Simulation summary

Al (Fm-3m) | PET-OMAD-S (machine-learned potential) | volume 16.2 Å³ per atom; vs expt.: volume 16.41 Å³/atom (diffraction)
TaZrC2 (P4/mmm, tetragonal) | r2SCAN meta-GGA | volume 12.0 Å³ per atom
Al3BN2P2 (P-4m2, tetragonal), +1.6% strain applied along the [001] axis | r2SCAN meta-GGA | volume 12.9 Å³ per atom
cubic potassium tantalate, ε_biax = -1% in the (001) plane | PW91 | volume 12.8 Å³ per atom; vs expt.: unstrained KTaO3 (Pm-3m): volume 12.69 Å³/atom (298 K, diffraction)